According to LDA, monoclinic Ti₃O₅(OH)₂ (C2/m) has a volume per atom of 10.9 Å3/atom. In experiments on it, the volume is 11.31 Å³/atom (300 K, diffraction).

According to revPBE+D3, tetragonal intermetallic HoAu₂ (I4/mmm) has a volume per atom of 19.9 Å3/atom. As measured, it has a volume of 20.15 Å³/atom (diffraction).

According to BLYP, RbOs2O6 (Fd-3m) has a volume per atom of 15.2 Å3/atom. Measurements on it find a volume of 14.37 Å³/atom (300 K, diffraction).

According to revPBE+D3, alpha-BeBr₂ has a volume per atom of 25.5 Å3/atom. Experimentally, it has a volume of 26.77 Å³/atom (diffraction).